{"formula": "Sr2Cu2ZnO2Se2", "sg": "I4/mmm", "xc": "LDA", "theoretical Eg [eV]": 0.6, "experiment": "band gap 2.16 eV (powder, diffuse reflectance)"}
{"formula": "NbMoWPt2Si6", "sg": "Cm", "xc": "optB88-vdW", "theoretical Eg [eV]": 0.0}